Computed values

Crystal & Space group & Case & Functional & Result & expt. \\
\hline
chalcopyrite AgInSe2 & I-42d & gap: HSE06, wavelength: 1550, thickness: 500 & an independent-particle absorption spectrum (r2SCAN+rVV10, shifted to HSE06's gap) & calculated offset of the absorption edge above Eg 0.10 eV; real part of the complex refractive index at 1550 nm 2.87; Δn(1550 nm) 0.050 & refractive index = 2.62 (chalcopyrite, at 10600 nm), size of the birefringence = 0.003 (ne > no) \\
O5Ti3 & Cmcm & - & r2SCAN+U & calculated offset of the absorption edge above Eg 0.04 eV; Δn(589 nm) 0.538; real part of the complex refractive index at 589 nm 1.80 & refractive index = 2.19 (anosovite, at 589 nm, least principal value) \\
GaMnS4Sc & Pnma & gap: HSE06, wavelength: 589, thickness: 500 & an independent-particle absorption spectrum (r2SCAN, shifted to HSE06's gap) & calculated offset of the absorption edge above Eg 0.29 eV; real part of the complex refractive index at 589 nm 2.64; Δn(589 nm) 0.120 & - \\
Ba3Cu2O6 & Cmmm & - & an independent-particle absorption spectrum (r2SCAN, shifted to HSE06's gap) & calculated offset of the absorption edge above Eg 0.13 eV; Δn(589 nm) 1.532; real part of the complex refractive index at 589 nm 3.09 & - \\
LaSbS4 & Pc & - & an independent-particle absorption spectrum (r2SCAN, shifted to HSE06's gap) & calculated offset of the absorption edge above Eg 0.66 eV & - \\
Ge15Si3Se28S8 & P222 & gap: own, wavelength: 589, thickness: 500 & r²SCAN & calculated offset of the absorption edge above Eg 0.20 eV; calculated Kane energy EP of the lowest direct interband transition 0.04 eV; real part of the complex refractive index at 589 nm 2.31; Δn(589 nm) 0.402 & - \\
Al2Ga3InLi2Mg4Te10 & P2 & gap: HSE06, wavelength: 589, thickness: 500 & an independent-particle absorption spectrum (r2SCAN+rVV10, shifted to HSE06's gap) & calculated offset of the absorption edge above Eg 0.53 eV; real part of the complex refractive index at 589 nm 2.90; Δn(589 nm) 0.052 & - \\
K6O8Xe & P-1 & - & an independent-particle absorption spectrum (r2SCAN, shifted to G0W0's gap) & calculated offset of the absorption edge above Eg 0.14 eV; Δn(589 nm) 0.049; real part of the complex refractive index at 589 nm 1.60 & - \\
InKTe2 & I4/mcm & - & an independent-particle absorption spectrum (r2SCAN, shifted to HSE06's gap) & calculated offset of the absorption edge above Eg 0.78 eV; Δn(589 nm) 0.370; real part of the complex refractive index at 589 nm 2.97 & - \\
Al6Au5HgLiMg11O24 & P-1 & - & an independent-particle absorption spectrum (r2SCAN, shifted to HSE06's gap) & calculated offset of the absorption edge above Eg 0.30 eV; Δn(589 nm) 0.537; real part of the complex refractive index at 589 nm 2.46 & - \\
F10Si3 & C2 & - & an independent-particle absorption spectrum (r2SCAN, shifted to HSE06's gap) & calculated offset of the absorption edge above Eg 0.00 eV; Δn(589 nm) 0.193; real part of the complex refractive index at 589 nm 1.36 & - \\
Hg5O14S4 & C2 & gap: HSE06, wavelength: 589, thickness: 500 & an independent-particle absorption spectrum (r2SCAN, shifted to HSE06's gap) & calculated offset of the absorption edge above Eg 0.09 eV; real part of the complex refractive index at 589 nm 2.06; Δn(589 nm) 0.666 & - \\
HgIn2Se2 & P-3m1 & - & an independent-particle absorption spectrum (r2SCAN, shifted to HSE06's gap) & calculated offset of the absorption edge above Eg 0.07 eV; Δn(589 nm) 0.161; real part of the complex refractive index at 589 nm 3.31 & - \\
orthorhombic Ga2Se3 & Imm2 & - & an independent-particle absorption spectrum (r2SCAN, shifted to HSE06's gap) & calculated offset of the absorption edge above Eg 0.46 eV; Δn(589 nm) 0.075; real part of the complex refractive index at 589 nm 2.88 & Ga2Se3 (F-43m): refractive index = 2.7 (Wemple-DiDomenico fit to the index from reflectance below the gap) \\
F2InLi & I4/mcm & gap: HSE06, wavelength: 589, thickness: 500 & an independent-particle absorption spectrum (r2SCAN+rVV10, shifted to HSE06's gap) & calculated offset of the absorption edge above Eg 0.00 eV; Δn(589 nm) 1.348 & - \\
O2SnZn & Pca2_1 & - & an independent-particle absorption spectrum (r2SCAN, shifted to HSE06's gap) & calculated offset of the absorption edge above Eg 0.09 eV; Δn(589 nm) 0.028; real part of the complex refractive index at 589 nm 2.25 & - \\
As2Ba2CaF4Zn2 & I4/mmm & gap: G0W0, wavelength: 193, thickness: 500 & an independent-particle absorption spectrum (r2SCAN, shifted to G0W0's gap) & calculated offset of the absorption edge above Eg 1.38 eV; real part of the complex refractive index at 193 nm 1.38; Δn(193 nm) 0.172 & - \\
LiLuMg12Se13S & P3m1 & gap: G0W0, wavelength: 589, thickness: 500 & an independent-particle absorption spectrum (r2SCAN, shifted to G0W0's gap) & calculated offset of the absorption edge above Eg 0.90 eV; real part of the complex refractive index at 589 nm 2.38; Δn(589 nm) 0.020 & - \\
AgMgHgAlO4 & P2/m & - & an independent-particle absorption spectrum (r2SCAN, shifted to HSE06's gap) & calculated offset of the absorption edge above Eg 0.29 eV; Δn(589 nm) 0.092; real part of the complex refractive index at 589 nm 2.54 & - \\
FeO3Rh & R3c & gap: own, wavelength: 589, thickness: 500 & r2SCAN+U & calculated offset of the absorption edge above Eg 0.05 eV; real part of the complex refractive index at 589 nm 3.75; Δn(589 nm) 0.081 & - \\
Rb2Te2 & Pbam & - & an independent-particle absorption spectrum (r2SCAN+rVV10, shifted to HSE06's gap) & calculated offset of the absorption edge above Eg 0.59 eV; Δn(589 nm) 1.577; real part of the complex refractive index at 589 nm 3.03 & - \\
Ga4Se3 & Pnnm & - & an independent-particle absorption spectrum (r2SCAN, shifted to HSE06's gap) & calculated offset of the absorption edge above Eg 0.04 eV; Δn(589 nm) 0.338; real part of the complex refractive index at 589 nm 4.17 & - \\
B10C10Cu4I5LiN10 & P1 & gap: HSE06, wavelength: 589, thickness: 500 & an independent-particle absorption spectrum (r2SCAN+rVV10, shifted to HSE06's gap) & calculated offset of the absorption edge above Eg 0.00 eV; real part of the complex refractive index at 589 nm 2.14; Δn(589 nm) 0.418 & - \\
FeLi2O4Rh & Imma & gap: HSE06, wavelength: 193, thickness: 500 & an independent-particle absorption spectrum (r2SCAN+U, shifted to HSE06's gap) & calculated offset of the absorption edge above Eg 0.06 eV; real part of the complex refractive index at 193 nm 3.12; Δn(193 nm) 0.529 & - \\